Computed values

According to GGA-PBEsol, rutile GeO2 [P42/mnm] (remark: without LO-TO splitting) has a highest Γ-point phonon frequency of 817 cm^-1. Measurements on GeO2 (P42/mnm) find a highest zone-centre phonon of 870 cm⁻¹ (rutile, single crystal, nonpolarized backscattering Raman). At the HSE06 hybrid DFT level, RbBaSb [P63/mmc] shows a calculated band gap Eg of 0.9 eV. According to GGA-PBEsol, SnCSi3 [Cm] has a compression modulus of 100 GPa. At the HSE06 hybrid DFT level, Cr2Mn3Al [P4/mmm] (at 20 GPa) shows a lowest zone-centre optic mode frequency (negative when imaginary) of 177.5 cm^-1.